Relaxed structures from a DFT study of Fe on La's site in La2O3 (P-3m1)

They can include metastable forms and reference structures, such as a clean host or a free molecule. Learned potentials proposed many of the starting structures, and made any amorphous part.

A periodic cell (1 Fe, 23 La and 36 O atoms, charge +3, net moment 2 μB), relaxed in HSE06 with forces of up to 0.15 eV/Å left:
60
Lattice="7.8705 0 -6.1266 -3.9353 6.8161 -6.1266 3.9353 6.8161 6.1266" pbc="T T T"
O 3.937 9.138 -8.636
O 5.938 5.741 -8.376
O 1.96 5.786 -8.294
La 3.894 4.608 -7.721
La 5.804 7.984 -7.669
La 1.986 8.061 -7.587
O 5.725 3.527 -6.309
O 2.089 3.442 -6.159
O 4.051 6.929 -6.176
O 2.157 10.196 -6.219
O 5.795 10.209 -6.2
O 0.019 6.97 -6.06
O 7.942 6.474 -5.921
O 7.794 0.538 -5.7
O 7.588 3.264 -5.014
La 5.914 5.757 -4.681
La 3.936 2.361 -4.639
La -1.932 5.686 -4.638
La 1.985 5.733 -4.599
La -0.015 9.1 -4.624
La 7.961 9.081 -4.613
La 5.858 12.55 -4.551
La 3.972 9.124 -4.539
Fe 7.816 1.737 -4.31
O -2.231 8.098 -4.054
O 6.103 1.289 -3.992
O 0.011 4.578 -4.023
O 3.978 4.614 -4.018
O 5.961 7.989 -3.969
O 7.847 11.402 -4.049
O 2.007 8.01 -3.939
O 3.936 11.406 -3.851
O 4.03 2.285 -2.269
O 6.153 5.673 -2.335
O 0.033 2.305 -2.195
O 9.842 5.63 -2.238
O 1.999 5.715 -2.205
O 7.96 9.115 -2.206
O -0.039 8.982 -2.126
O 3.997 9.087 -2.079
O 1.912 12.605 -1.967
La 4.042 4.585 -1.573
La 6.005 7.959 -1.557
La 9.897 7.956 -1.569
La 2.05 1.304 -1.46
La 0.054 4.567 -1.511
La 2.023 7.955 -1.547
La 0.013 11.233 -1.534
La 3.932 11.393 -1.458
La 7.929 4.563 -1.319
O 2.475 3.569 -0.096
O 7.966 6.763 0.032
O 1.933 10.238 -0.008
O 3.997 6.68 0.077
La 2.162 5.655 1.415
La 3.987 9.112 1.508
La 5.922 5.76 1.639
O 2.043 7.935 2.121
O 5.959 8.015 2.179
O 4.068 4.491 2.274

A periodic cell (1 Fe, 23 La and 36 O atoms, charge -3, net moment 4 μB), relaxed in HSE06:
60
Lattice="7.8705 0 -6.1266 -3.9353 6.8161 -6.1266 3.9353 6.8161 6.1266" pbc="T T T"
O 1.913 5.552 -8.318
O 6.055 5.773 -8.348
La 1.949 7.83 -7.751
La 5.822 8.018 -7.786
La 4.017 4.595 -7.698
O 3.823 9.129 -7.283
O 5.684 3.559 -6.326
O 0.013 6.722 -6.156
O 6.178 10.266 -6.111
O 3.96 6.501 -6.046
La 3.983 9.07 -4.785
La 5.859 5.589 -4.678
La 1.963 5.659 -4.671
La 7.893 9.046 -4.66
La 0.068 9.229 -4.668
La 3.908 2.25 -4.592
La -1.974 5.749 -4.617
La 6.053 12.508 -4.603
Fe 8.72 2.775 -4.291
O -1.994 8.082 -4.191
O 5.899 7.913 -4.072
O 2.006 7.976 -4.112
O 3.982 11.323 -4.101
O 7.854 4.386 -3.964
O -0.016 4.516 -3.964
O 8.001 11.281 -3.975
O 5.675 1.032 -3.937
O 3.907 4.482 -3.922
O 1.947 5.724 -2.256
O 5.915 5.681 -2.256
O 0.035 9.022 -2.265
O 3.947 9.049 -2.268
O 9.765 5.744 -2.158
O 7.845 9.048 -2.226
O 2.037 12.482 -2.193
O 3.898 2.25 -2.096
O 0.019 2.276 -2.098
La 5.91 7.947 -1.587
La 1.992 7.957 -1.595
La 3.927 11.284 -1.567
La 0.032 4.55 -1.479
La 3.915 4.555 -1.513
La 7.855 4.598 -1.513
La -0.028 11.354 -1.513
La 1.944 1.088 -1.445
La 9.836 8.012 -1.449
O 0.022 13.33 -0.158
O 7.771 6.856 -0.085
O 2.013 10.116 -0.083
O 2.107 3.635 -0.048
O 3.92 6.856 -0.033
O 5.808 10.153 0.008
O 5.623 3.701 0.103
O 0.118 6.738 0.068
La 1.977 5.709 1.545
La 5.932 5.694 1.509
La 3.943 9.095 1.522
O 3.944 4.649 2.236
O 2.013 7.975 2.227
O 5.876 7.966 2.229

A periodic cell (1 Fe, 23 La and 36 O atoms, charge -3, net moment 2 μB), relaxed in HSE06 with forces of up to 0.14 eV/Å left:
60
Lattice="7.8705 0 -6.1266 -3.9353 6.8161 -6.1266 3.9353 6.8161 6.1266" pbc="T T T"
O 6.029 5.8 -8.356
O 1.957 5.575 -8.346
La 1.951 7.847 -7.779
La 5.828 8.049 -7.784
La 4.028 4.581 -7.698
O 3.811 9.14 -7.189
O 5.691 3.556 -6.329
O 0.06 6.695 -6.198
O 3.965 6.478 -6.066
O 6.207 10.261 -6.097
La 3.992 9.069 -4.765
La 5.866 5.571 -4.678
La 1.965 5.675 -4.682
La 7.902 9.042 -4.657
La 0.065 9.257 -4.67
La 3.891 2.258 -4.6
La -1.963 5.738 -4.632
La 6.051 12.497 -4.628
O -1.938 8.058 -4.277
Fe 8.651 2.656 -4.205
O 5.912 7.904 -4.08
O 2.005 7.992 -4.12
O 3.989 11.336 -4.103
O 5.65 1.02 -3.964
O -0.018 4.515 -3.965
O 8.001 11.297 -3.969
O 7.822 4.3 -3.928
O 3.904 4.487 -3.934
O 1.936 5.74 -2.28
O 5.913 5.69 -2.275
O 0.037 9.021 -2.257
O 3.951 9.061 -2.262
O 7.851 9.05 -2.226
O 2.044 12.487 -2.179
O 0.021 2.279 -2.088
O 3.909 2.259 -2.094
O 9.745 5.733 -2.135
La 5.912 7.944 -1.587
La 1.999 7.962 -1.588
La 3.949 11.303 -1.575
La 0.039 4.557 -1.49
La 3.906 4.579 -1.519
La 7.826 4.604 -1.486
La 9.84 8.008 -1.453
La -0.027 11.355 -1.51
La 1.951 1.098 -1.434
O 2.131 3.69 -0.079
O 7.726 6.852 -0.101
O 2.017 10.104 -0.075
O 0.027 13.327 -0.148
O 3.918 6.87 -0.04
O 5.808 10.153 0.001
O 5.6 3.756 0.093
O 0.144 6.703 0.087
La 5.92 5.709 1.52
La 3.936 9.087 1.52
La 1.938 5.664 1.558
O 2.013 7.958 2.238
O 5.872 7.98 2.245
O 3.939 4.666 2.254

A periodic cell (1 Fe, 23 La and 36 O atoms, charge +3, net moment 2 μB), relaxed in DD-RSH-CAM:
60
Lattice="7.8705 0 -6.1266 -3.9353 6.8161 -6.1266 3.9353 6.8161 6.1266" pbc="T T T"
O 5.947 5.717 -8.337
O 1.907 5.797 -8.307
O 3.952 9.183 -8.212
La 3.861 4.658 -7.7
La 5.89 7.928 -7.581
La 1.987 8.031 -7.542
O 5.766 3.479 -6.328
O 3.972 6.865 -6.196
O 5.956 10.261 -6.166
O 2.072 3.455 -6.122
O -0.064 6.919 -6.094
La 3.977 2.283 -4.622
La 2.044 5.643 -4.595
La -1.934 5.689 -4.602
La 6.043 5.706 -4.613
La 0.004 9.002 -4.59
La 7.919 9.158 -4.606
La 5.886 12.577 -4.556
O 7.932 4.111 -4.457
La 3.968 9.074 -4.537
O 6.261 1.337 -4.149
O -2.272 8.111 -4.08
Fe 7.902 2.285 -3.981
O 0.028 4.56 -3.98
O 4.072 4.579 -3.993
O 5.957 7.967 -3.954
O 3.946 11.371 -3.977
O 7.846 11.449 -3.955
O 2.006 7.931 -3.948
O 9.796 5.647 -2.257
O 0.038 2.277 -2.175
O 4.006 2.273 -2.24
O 2.039 5.63 -2.181
O 6.112 5.687 -2.231
O -0.009 8.973 -2.197
O 7.938 9.154 -2.18
O 1.924 12.489 -2.174
O 3.971 9.091 -2.12
La 2.038 1.129 -1.592
La 0.039 4.566 -1.554
La 4.126 4.611 -1.594
La 9.853 7.936 -1.608
La -0.022 11.211 -1.58
La 2.008 7.892 -1.519
La 5.984 7.993 -1.528
La 3.897 11.372 -1.525
La 7.966 4.586 -1.292
O 2.211 3.435 -0.192
O 0.019 13.467 -0.175
O 5.901 3.407 -0.029
O 4.005 6.7 -0.033
O 0.018 6.759 0.017
O 8.012 6.845 0.008
O 1.93 10.279 0.004
La 1.995 5.668 1.491
La 5.849 5.659 1.546
La 3.975 9.108 1.518
O 2.007 7.937 2.12
O 5.951 7.957 2.131
O 3.914 4.462 2.165

A periodic cell (1 Fe, 23 La and 36 O atoms, charge +1, net moment 4 μB), relaxed in DD-RSH-CAM with forces of up to 0.13 eV/Å left:
60
Lattice="7.8705 0 -6.1266 -3.9353 6.8161 -6.1266 3.9353 6.8161 6.1266" pbc="T T T"
O 5.947 5.744 -8.382
O 1.867 5.769 -8.309
O 3.945 9.099 -8.108
La 3.921 4.571 -7.643
La 5.878 7.88 -7.533
La 1.959 7.965 -7.537
O 5.652 3.614 -6.298
O 3.958 6.785 -6.158
O 2.008 3.424 -6.149
O 7.818 6.668 -6.087
O -0.101 6.934 -6.095
O 1.932 10.212 -6.112
O 5.925 10.301 -6.119
La 4.034 2.31 -4.67
La 1.98 5.646 -4.575
La 5.946 5.593 -4.604
La -1.954 5.692 -4.599
La -0.096 9.078 -4.626
La 3.906 9.085 -4.577
La 7.856 9.117 -4.605
La 5.869 12.526 -4.558
O 6.29 1.291 -4.084
O 7.922 4.173 -4.012
O -0.023 4.523 -3.997
O 1.951 7.945 -3.974
O 5.879 7.94 -4.003
O -2.31 8.087 -4.028
O 7.862 11.407 -3.967
Fe 7.894 2.277 -3.89
O 3.949 4.554 -3.936
O 3.901 11.371 -3.948
O 4.058 2.209 -2.299
O 0.001 2.263 -2.178
O 1.941 5.678 -2.188
O 6.035 5.693 -2.188
O 9.821 5.687 -2.219
O -0.071 8.995 -2.164
O 3.912 9.082 -2.158
O 7.846 9.077 -2.232
O 1.923 12.536 -2.148
La 2.048 1.234 -1.564
La 1.956 7.911 -1.552
La 5.896 7.96 -1.567
La 9.806 7.986 -1.572
La -0.025 4.525 -1.508
La 3.97 4.528 -1.515
La -0.017 11.243 -1.545
La 3.882 11.366 -1.523
La 7.923 4.589 -1.419
O 2.324 3.446 -0.166
O 1.897 10.254 -0.051
O -0.023 13.491 -0.137
O 3.95 6.759 0.008
O 8.03 6.847 0.041
La 1.969 5.617 1.497
La 3.955 9.065 1.507
La 5.851 5.7 1.557
O 1.96 7.934 2.12
O 5.946 7.988 2.129
O 3.927 4.512 2.217

A periodic cell (1 Fe, 23 La and 36 O atoms, net moment 5 μB), relaxed in DD-RSH-CAM:
60
Lattice="7.8705 0 -6.1266 -3.9353 6.8161 -6.1266 3.9353 6.8161 6.1266" pbc="T T T"
O 5.93 5.764 -8.383
O 1.904 5.773 -8.31
O 3.936 9.088 -8.073
La 3.939 4.555 -7.638
La 5.917 7.905 -7.546
La 1.92 7.966 -7.545
O 5.661 3.616 -6.279
O 3.967 6.748 -6.113
O 7.822 6.657 -6.081
O -0.113 6.938 -6.082
O 5.95 10.282 -6.115
La 4.015 2.289 -4.634
La 5.922 5.589 -4.606
La -2.022 5.741 -4.635
La 1.964 5.665 -4.585
La -0.085 9.118 -4.607
La 3.937 9.087 -4.614
La 7.887 9.091 -4.584
La 5.974 12.558 -4.607
O 6.228 1.336 -3.981
O 7.883 4.162 -3.981
O -0.037 4.547 -4.002
O 5.898 7.934 -4.004
O 1.958 7.966 -4.005
O -2.301 8.133 -3.982
O 3.955 11.363 -4.006
Fe 7.872 2.271 -3.866
O 3.926 4.536 -3.929
O 7.883 11.354 -3.929
O 3.995 2.207 -2.257
O 9.755 5.66 -2.255
O 0.001 2.271 -2.177
O 1.931 5.7 -2.207
O 6.017 5.689 -2.18
O -0.046 8.986 -2.184
O 7.873 9.046 -2.207
O 3.936 9.089 -2.211
O 2.005 12.517 -2.208
La 1.977 7.944 -1.563
La 5.906 7.963 -1.562
La 3.926 11.357 -1.563
La 1.978 1.17 -1.527
La -0.035 4.534 -1.527
La 3.945 4.536 -1.511
La 9.865 7.926 -1.528
La -0.008 11.354 -1.512
La 7.908 4.578 -1.418
O 2.272 3.513 -0.152
O -0.054 13.314 -0.152
O 3.951 6.802 -0.052
O 1.95 10.218 -0.053
O 5.909 10.244 -0.052
O 5.827 3.414 0.013
O 8.035 6.855 0.045
La 1.943 5.601 1.493
La 5.893 5.692 1.543
La 3.937 9.088 1.498
O 1.985 7.916 2.124
O 5.926 7.982 2.124
O 3.935 4.557 2.197

A periodic cell (1 Fe, 23 La and 36 O atoms, charge -1, net moment 4 μB), relaxed in DD-RSH-CAM with forces of up to 0.11 eV/Å left:
60
Lattice="7.8705 0 -6.1266 -3.9353 6.8161 -6.1266 3.9353 6.8161 6.1266" pbc="T T T"
O 5.952 5.75 -8.356
O 1.907 5.737 -8.329
La 3.949 4.529 -7.63
La 1.924 7.947 -7.604
La 5.932 7.918 -7.603
O 3.936 9.088 -7.366
O 5.669 3.543 -6.263
O 3.955 6.5 -6.051
O 7.844 6.649 -6.09
O -0.132 6.926 -6.09
O 6.168 10.394 -6.052
La 3.936 9.086 -4.734
La 4.025 2.248 -4.61
La 5.886 5.583 -4.634
La 1.99 5.65 -4.618
La -1.991 5.769 -4.611
La 7.886 9.12 -4.618
La -0.074 9.151 -4.635
La 5.997 12.527 -4.632
Fe 7.871 2.272 -4.22
O 5.878 7.947 -4.07
O 1.978 7.975 -4.071
O 3.953 11.338 -4.071
O -0.031 4.539 -3.995
O 6.188 1.301 -3.908
O 7.875 4.216 -3.907
O 3.918 4.484 -3.911
O -2.253 8.114 -3.907
O 7.933 11.373 -3.911
O 3.972 2.195 -2.23
O 0 2.273 -2.184
O 1.921 5.721 -2.235
O 5.985 5.706 -2.204
O 9.755 5.688 -2.229
O -0.016 9.005 -2.206
O 7.861 9.027 -2.235
O 3.937 9.087 -2.245
O 2.028 12.516 -2.234
La 1.994 7.957 -1.593
La 5.889 7.971 -1.593
La 3.929 11.334 -1.594
La 1.963 1.151 -1.525
La -0.01 4.533 -1.527
La 3.919 4.54 -1.504
La 7.889 4.586 -1.475
La 9.854 7.949 -1.527
La 0.007 11.376 -1.503
O 2.203 3.543 -0.138
O 3.961 6.838 -0.077
O 1.978 10.191 -0.078
O 5.877 10.23 -0.077
O 0.001 13.361 -0.137
O 8.033 6.876 0.037
O 5.622 3.55 0.075
La 1.905 5.617 1.516
La 5.868 5.675 1.509
La 3.938 9.087 1.488
O 1.989 7.927 2.132
O 5.917 7.981 2.133
O 3.893 4.59 2.216

A periodic cell (1 Fe, 23 La and 36 O atoms, charge -2, net moment 3 μB), relaxed in DD-RSH-CAM:
60
Lattice="7.8705 0 -6.1266 -3.9353 6.8161 -6.1266 3.9353 6.8161 6.1266" pbc="T T T"
O 1.908 5.608 -8.307
O 5.901 5.771 -8.322
La 1.836 7.847 -7.65
La 5.911 8.025 -7.696
La 3.933 4.515 -7.638
O 3.819 9.013 -7.363
O 5.636 3.524 -6.299
O -0.056 6.754 -6.12
O 6.139 10.236 -6.109
O 3.879 6.446 -5.987
La 3.919 9.029 -4.757
La 1.943 5.622 -4.607
La 5.795 5.577 -4.628
La -1.999 5.697 -4.608
La 7.849 9.064 -4.621
La 0.007 9.184 -4.615
La 5.948 12.5 -4.602
La 3.922 2.202 -4.54
Fe 8.679 2.759 -4.279
O 1.969 7.938 -4.064
O -2.11 8.002 -4.056
O 3.955 11.286 -4.076
O 7.799 4.405 -3.998
O 5.849 7.897 -4.044
O 3.875 4.443 -3.866
O -0.068 4.515 -3.907
O 7.904 11.341 -3.929
O 5.771 1.051 -3.847
O 5.893 5.643 -2.194
O 1.901 5.679 -2.192
O 9.721 5.739 -2.164
O 0.04 9.019 -2.238
O 3.92 9.037 -2.245
O 7.801 9.022 -2.21
O 2.011 12.46 -2.203
O 3.846 2.217 -2.08
O -0.029 2.274 -2.097
La 1.973 7.928 -1.558
La 5.866 7.914 -1.565
La 3.905 11.272 -1.564
La 1.875 1.062 -1.453
La -0.056 4.546 -1.463
La 3.871 4.518 -1.471
La 7.855 4.516 -1.548
La 9.801 7.984 -1.456
La -0.068 11.356 -1.527
O -0.004 13.328 -0.165
O 2.03 3.547 0.021
O 0.029 6.801 0.012
O 3.889 6.834 -0.027
O 7.819 6.837 0.002
O 1.998 10.15 -0.026
O 5.779 10.169 0.006
O 5.601 3.575 0.122
La 5.902 5.661 1.515
La 3.914 9.088 1.544
La 1.942 5.701 1.562
O 3.915 4.638 2.218
O 5.853 7.942 2.228
O 1.968 7.969 2.222

A periodic cell (1 Fe, 23 La and 36 O atoms, charge +3, net moment 4 μB), relaxed in DD-RSH-CAM with forces of up to 0.14 eV/Å left:
60
Lattice="7.8705 0 -6.1266 -3.9353 6.8161 -6.1266 3.9353 6.8161 6.1266" pbc="T T T"
O 5.945 5.717 -8.326
O 1.91 5.799 -8.294
O 3.971 9.232 -8.238
La 3.87 4.655 -7.694
La 5.89 7.937 -7.58
La 2.017 8.048 -7.572
O 5.755 3.443 -6.324
O 3.975 6.896 -6.208
O 5.971 10.238 -6.165
O 2.061 3.453 -6.11
O 7.878 6.798 -6.105
O -0.088 6.881 -6.069
La 3.98 2.291 -4.616
O 7.935 4.094 -4.592
La 2.022 5.641 -4.589
La -1.933 5.682 -4.595
La 6.04 5.719 -4.619
La 0.003 8.999 -4.603
La 7.913 9.15 -4.609
La 3.969 9.067 -4.528
La 5.892 12.589 -4.535
O 6.263 1.336 -4.099
O -2.284 8.103 -4.105
Fe 7.906 2.297 -4.004
O 0.023 4.548 -3.969
O 4.069 4.591 -4.001
O 2.001 7.928 -3.954
O 3.954 11.372 -3.992
O 5.951 7.964 -3.937
O 7.84 11.447 -3.944
O 9.78 5.628 -2.263
O 0.042 2.267 -2.169
O 4.005 2.276 -2.228
O 2.029 5.635 -2.171
O 6.131 5.682 -2.238
O -0.014 8.981 -2.219
O 7.938 9.155 -2.172
O 1.926 12.48 -2.174
O 3.965 9.093 -2.121
La 2.039 1.118 -1.586
La 4.125 4.615 -1.605
La 9.848 7.929 -1.61
La -0.025 11.213 -1.581
La 0.031 4.555 -1.535
La 1.998 7.902 -1.52
La 5.976 7.999 -1.524
La 3.901 11.373 -1.521
La 7.961 4.597 -1.229
O 2.227 3.431 -0.197
O 0 13.46 -0.171
O 5.918 3.414 -0.037
O 4.034 6.707 -0.034
O 8.029 6.861 0.017
O 1.92 10.259 -0.002
La 1.996 5.662 1.49
La 3.983 9.102 1.519
La 5.851 5.662 1.558
O 2.012 7.93 2.12
O 5.96 7.958 2.138
O 3.912 4.465 2.157

A periodic cell (1 Fe, 23 La and 36 O atoms, charge -3, net moment 4 μB), relaxed in DD-RSH-CAM:
60
Lattice="7.8705 0 -6.1266 -3.9353 6.8161 -6.1266 3.9353 6.8161 6.1266" pbc="T T T"
O 1.915 5.549 -8.324
O 6.058 5.785 -8.348
La 1.949 7.822 -7.752
La 5.822 8.033 -7.791
La 4.023 4.601 -7.709
O 3.812 9.132 -7.255
O 5.682 3.561 -6.322
O 0.029 6.705 -6.172
O 6.191 10.265 -6.108
O 3.954 6.481 -6.049
La 3.989 9.071 -4.781
La 5.852 5.59 -4.674
La 1.968 5.656 -4.667
La 7.895 9.049 -4.659
La 0.078 9.233 -4.656
La 3.9 2.249 -4.583
La -1.969 5.743 -4.615
La 6.06 12.507 -4.6
Fe 8.719 2.774 -4.319
O -1.978 8.067 -4.229
O 5.899 7.912 -4.076
O 2.013 7.977 -4.12
O 3.988 11.321 -4.106
O 7.836 4.397 -3.981
O -0.013 4.517 -3.952
O 8.004 11.281 -3.977
O 5.676 1.036 -3.936
O 3.906 4.477 -3.918
O 1.944 5.718 -2.259
O 5.914 5.68 -2.256
O 0.042 9.015 -2.268
O 3.95 9.049 -2.27
O 9.754 5.761 -2.155
O 7.845 9.049 -2.23
O 2.036 12.481 -2.193
O 3.892 2.248 -2.088
O 0.024 2.275 -2.085
La 5.912 7.945 -1.591
La 1.996 7.956 -1.597
La 3.928 11.284 -1.574
La 0.03 4.558 -1.486
La 3.911 4.554 -1.513
La 7.856 4.596 -1.525
La 9.83 8.018 -1.458
La -0.043 11.352 -1.525
La 1.947 1.076 -1.45
O 0.029 13.318 -0.15
O 7.755 6.861 -0.092
O 2.023 10.101 -0.08
O 2.083 3.64 -0.018
O 3.914 6.86 -0.029
O 5.796 10.144 0.017
O 5.603 3.717 0.103
O 0.141 6.741 0.066
La 5.931 5.691 1.513
La 3.947 9.098 1.528
La 1.976 5.725 1.552
O 3.945 4.654 2.238
O 2.014 7.986 2.239
O 5.877 7.966 2.245

A periodic cell (1 Fe, 23 La and 36 O atoms, charge -3, net moment 2 μB), relaxed in DD-RSH-CAM with forces of up to 0.12 eV/Å left:
60
Lattice="7.8705 0 -6.1266 -3.9353 6.8161 -6.1266 3.9353 6.8161 6.1266" pbc="T T T"
O 6.032 5.8 -8.353
O 1.952 5.563 -8.345
La 1.946 7.83 -7.769
La 5.822 8.06 -7.8
La 4.027 4.591 -7.71
O 3.799 9.134 -7.185
O 5.68 3.56 -6.329
O 0.069 6.674 -6.203
O 3.946 6.46 -6.06
O 6.207 10.261 -6.105
La 3.996 9.066 -4.766
La 5.849 5.577 -4.673
La 1.968 5.665 -4.671
La 7.899 9.048 -4.659
La 0.089 9.253 -4.653
La 3.879 2.256 -4.587
La -1.962 5.739 -4.622
La 6.055 12.497 -4.614
Fe 8.693 2.704 -4.308
O -1.912 8.054 -4.3
O 5.908 7.902 -4.08
O 2.016 7.982 -4.118
O 3.992 11.325 -4.107
O 7.824 4.352 -3.974
O 8.003 11.296 -3.973
O 5.617 1.009 -3.945
O -0.014 4.52 -3.948
O 3.903 4.478 -3.92
O 1.939 5.728 -2.263
O 5.906 5.679 -2.269
O 0.049 9.021 -2.26
O 3.959 9.053 -2.263
O 7.845 9.053 -2.229
O 2.048 12.487 -2.184
O 0.022 2.281 -2.077
O 3.896 2.257 -2.074
O 9.745 5.754 -2.141
La 5.916 7.939 -1.593
La 2.001 7.964 -1.588
La 3.95 11.294 -1.577
La 0.031 4.567 -1.491
La 3.904 4.569 -1.517
La 7.838 4.585 -1.523
La 9.828 8.019 -1.46
La -0.034 11.357 -1.525
La 1.949 1.085 -1.44
O 7.726 6.859 -0.103
O 2.029 10.098 -0.068
O 0.032 13.32 -0.148
O 2.077 3.662 -0.005
O 3.911 6.865 -0.031
O 5.799 10.146 0.017
O 5.588 3.748 0.095
O 0.166 6.732 0.074
La 5.932 5.7 1.517
La 3.941 9.1 1.528
La 1.959 5.704 1.56
O 3.946 4.67 2.246
O 2.014 7.98 2.248
O 5.869 7.973 2.255

A periodic cell (24 La and 36 O atoms), relaxed in DD-RSH-CAM:
60
Lattice="7.8705 0 -6.1266 -3.9353 6.8161 -6.1266 3.9353 6.8161 6.1266" pbc="T T T"
O 3.931 6.818 -12.242
O 1.951 5.681 -8.287
O 5.898 5.666 -8.299
O 3.933 9.086 -8.3
La 3.924 4.546 -7.641
La 5.888 7.942 -7.645
La 1.966 7.965 -7.647
O 1.982 3.417 -6.118
O 5.914 3.405 -6.112
O -0.029 6.84 -6.117
O 3.931 6.826 -6.144
O 7.868 6.789 -6.122
O 5.906 10.227 -6.147
La 3.936 2.279 -4.601
La 7.869 2.265 -4.608
La -1.976 5.678 -4.604
La 1.971 5.668 -4.6
La 5.917 5.677 -4.602
La -0.01 9.068 -4.599
La 3.933 9.081 -4.596
La 7.879 9.091 -4.599
La 5.896 12.501 -4.601
O 0.001 4.538 -3.965
O 3.94 4.55 -3.951
O 1.974 7.942 -3.951
O 5.904 7.959 -3.954
O 3.928 11.348 -3.95
O 5.898 1.135 -3.945
O 7.876 4.54 -3.945
O -1.975 7.944 -3.939
O 7.86 11.357 -3.944
O 0.002 2.269 -2.182
O 3.926 2.28 -2.177
O 1.965 5.673 -2.173
O 5.913 5.687 -2.171
O 9.85 5.679 -2.181
O 0.002 9.068 -2.162
O 3.934 9.082 -2.151
O 7.875 9.083 -2.169
O 1.967 12.492 -2.173
La 1.971 1.133 -1.521
La -0.005 4.539 -1.521
La 7.884 4.54 -1.513
La 3.949 4.55 -1.514
La 1.962 7.939 -1.523
La 5.911 7.948 -1.523
La 9.843 7.941 -1.52
La -0.003 11.341 -1.515
La 3.927 11.358 -1.523
O 1.959 3.393 0.016
O 5.897 3.401 -0.015
O 3.949 6.778 0
O 7.899 6.806 -0.01
O 1.946 10.229 0.006
La 1.973 5.67 1.52
La 5.89 5.672 1.525
La 3.937 9.086 1.529
O 3.939 4.528 2.18
O 5.901 7.945 2.159
O 1.972 7.951 2.161

A periodic cell (1 Fe, 23 La and 36 O atoms, charge +3, net moment 8 μB), relaxed in HSE06:
60
Lattice="7.8705 0 -6.1266 -3.9353 6.8161 -6.1266 3.9353 6.8161 6.1266" pbc="T T T"
O 5.945 5.722 -8.341
O 1.916 5.796 -8.304
O 3.959 9.183 -8.229
La 3.873 4.653 -7.689
La 5.89 7.929 -7.582
La 1.993 8.031 -7.55
O 5.777 3.471 -6.313
O 3.982 6.862 -6.19
O 5.952 10.26 -6.162
O 2.069 3.454 -6.125
O 7.88 6.766 -6.109
O -0.056 6.913 -6.095
La 3.977 2.287 -4.628
La 2.032 5.648 -4.6
La -1.936 5.681 -4.613
La 6.027 5.711 -4.623
La 0.005 9.014 -4.602
La 7.921 9.146 -4.607
La 5.894 12.565 -4.562
O 7.929 4.109 -4.476
La 3.968 9.079 -4.539
O 6.258 1.327 -4.152
O -2.272 8.103 -4.111
Fe 7.904 2.274 -4.011
O 0.027 4.557 -3.983
O 4.061 4.58 -3.993
O 2.004 7.936 -3.952
O 3.949 11.371 -3.97
O 7.851 11.434 -3.951
O 5.954 7.968 -3.949
O 9.792 5.641 -2.259
O 0.039 2.277 -2.181
O 4.008 2.273 -2.237
O 2.034 5.639 -2.178
O 6.105 5.683 -2.233
O -0.018 8.982 -2.201
O 7.941 9.149 -2.167
O 1.929 12.492 -2.167
O 3.97 9.09 -2.115
La 2.028 1.137 -1.573
La 4.114 4.607 -1.587
La 9.863 7.934 -1.588
La -0.022 11.224 -1.572
La 0.035 4.56 -1.544
La 2.001 7.902 -1.516
La 5.983 7.99 -1.519
La 3.906 11.375 -1.515
La 7.957 4.584 -1.295
O 2.195 3.447 -0.177
O 0.02 13.468 -0.164
O 5.905 3.409 -0.03
O 4.002 6.709 -0.026
O 8.017 6.839 0.012
O 1.927 10.272 0.001
La 2.002 5.673 1.482
La 5.861 5.666 1.543
La 3.978 9.105 1.51
O 2.011 7.938 2.122
O 5.954 7.959 2.132
O 3.922 4.473 2.164

A periodic cell (1 Fe, 23 La and 36 O atoms, charge +2, net moment 7 μB), relaxed in HSE06 with forces of up to 0.12 eV/Å left:
60
Lattice="7.8705 0 -6.1266 -3.9353 6.8161 -6.1266 3.9353 6.8161 6.1266" pbc="T T T"
O 5.907 5.879 -8.438
O 1.878 5.771 -8.341
O 4.041 9.04 -8.213
La 3.927 4.618 -7.654
La 1.982 7.967 -7.579
La 5.908 7.904 -7.343
O 5.709 3.687 -6.342
O 1.994 3.459 -6.097
O 7.843 6.692 -6.082
O 3.902 6.806 -6.149
O -0.008 6.869 -6.079
O 1.951 10.138 -6.118
O 5.934 10.248 -6.147
La 3.985 2.301 -4.631
La 1.974 5.622 -4.571
La 5.984 5.573 -4.579
La -1.979 5.71 -4.647
O -2.378 8.207 -4.583
La 0.002 9.013 -4.611
La 7.882 9.136 -4.564
La 5.87 12.553 -4.577
La 3.903 9.059 -4.53
O 6.217 1.349 -4.081
Fe 7.872 2.297 -3.998
O 7.936 4.213 -3.997
O -0.061 4.537 -3.986
O 5.898 7.916 -4.004
O 3.925 11.344 -3.96
O 7.86 11.417 -3.976
O 3.987 4.553 -3.911
O 1.953 7.911 -3.899
O 3.979 2.241 -2.211
O 0.013 2.269 -2.17
O 9.851 5.7 -2.165
O -0.1 8.945 -2.216
O 7.841 9.106 -2.188
O 1.944 12.502 -2.162
O 1.973 5.599 -2.12
O 6.036 5.654 -2.141
O 3.931 9.062 -2.118
La 0.008 11.212 -1.558
La 1.989 1.145 -1.538
La -0.109 4.549 -1.528
La 4.05 4.553 -1.537
La 1.959 7.881 -1.49
La 5.927 7.955 -1.529
La 9.821 8.024 -1.51
La 3.92 11.365 -1.515
La 7.976 4.526 -1.427
O 2.073 3.555 -0.162
O 1.861 10.217 -0.055
O 3.944 6.745 0.028
O 7.987 6.861 0.063
La 5.883 5.683 1.542
La 3.958 9.077 1.52
La 1.986 5.683 1.553
O 3.931 4.466 2.169
O 1.969 7.956 2.166
O 5.938 7.964 2.152
O 3.859 6.655 5.964
